We ran WC on Hf$_{3}$Sc$_{3}$Ru$_{4}$Ga$_{2}$ (I4/mmm, tetragonal) and found that its theoretical band gap is 0.00 eV.
When InGaAl2P4 (Cm) (-1.5% biaxial strain in the (001) plane) is calculated with MS1, the energy relative to the unstrained structure is 5.003 meV atom⁻¹ and the mean in-plane stress (negative in compression) is -2.413 GPa.
When Ca$_{2}$ScTaO$_{6}$ (P4/mmm, tetragonal) is calculated with DFT (PBEsol) (remark: doubtful), the m$_{h}$* (harmonic average over directions) is 0.756 m0.
We ran DFT (PBEsol) on Rb$_{4}$HI$_{2}$Cl (Cmmm, orthorhombic) (remark: doubtful) and found that its m$_{h}$* (harmonic average over directions) is 4.814 m0.
We ran r2SCAN meta-GGA on ScIn4GaN6 (C2/m) and found that its CBM effective mass is 0.12 m0.
We ran DFT (PBEsol) on SrGeP2O8 (C2/m) (-0.5% uniaxial strain along [010]) and found that its lowest ω$_{opt}$(Γ) (< 0 if imaginary) is 40.35 cm-1, its mean high-frequency relative permittivity is 3.011 and its direction-averaged n(0) is 1.735.
We ran DFT-LDA on indium orthoarsenate (InAsO$_{4}$) (Cmcm, orthorhombic) and found that its incompressibility is 81 GPa.
When spinel magnesium orthogermanate ((001) in-plane biaxial strain of +1%) is calculated with HSE06 hybrid DFT, the theoretical lowest direct band-gap energy E$_{dir}$ is 5.131 eV. When Mg2GeO4 (spinel, Fd-3m) is measured, the optical gap is 5.1 eV (film, spectroscopic ellipsometry).
We ran HSE06 hybrid DFT on molybdic oxide (MoO$_{3}$) (Cc, monoclinic) (remark: doubtful) and found that its volume per atom is 14.1 Å3/atom. Experiment gives MoO3 (Pnma) a volume of 12.69 Å³/atom (diffraction).
When Hf$_{5}$Mo (Cmmm, orthorhombic) is calculated with DFT-LDA, the mean density of states in a window of roughly ±0.4 eV centred on E$_{F}$ is 1.113 states/eV per atom.
We ran DFT-LDA on InAl2P2As (I-4m2) (-1.5% biaxial strain in the (110) plane) and found that its theoretical band gap is 1.32 eV.
When HgGa2Se4 (P-42m) is calculated with PBEsol+D3(BJ), the formation energy per atom is -0.44 eV/atom.
When Cd3Zn2Se4Te (Imm2) is calculated with Stillinger-Weber (force field), the isotropic shear modulus μ (Hill approximation) is 29.00 GPa, the VRH Young's modulus is 74.83 GPa, the Poisson's ratio ν$_{H}$ in the Hill approximation is 0.290, the polycrystalline longitudinal elastic wave velocity v$_{l}$ is 4.159 km s⁻¹, the transverse elastic wave velocity in the polycrystal is 2.260 km s⁻¹ and the Debye temperature from elastic constants is 251.3 K.
When MgBe$_{2}$HgTe$_{4}$ (P$\bar{4}$2m, tetragonal) is calculated with DFT (PBEsol) (remark: doubtful), the mean high-frequency relative permittivity is 8.928 and the direction-averaged n(0) is 2.988.
We ran DFT (PBEsol) on Nb$_{3}$WO$_{8}$ (Pm$\bar{3}$m, cubic) and found that its volume per atom is 10.0 Å3/atom.
When InAlP$_{2}$ (P3m1, trigonal) (-2.25% uniaxial deformation along [0001], cell otherwise fixed) is calculated with DFT-LDA, the energy relative to the unstrained structure is 5.894 meV atom⁻¹ and the longitudinal stress in uniaxial tension (+) or compression (−) is -3.756 GPa.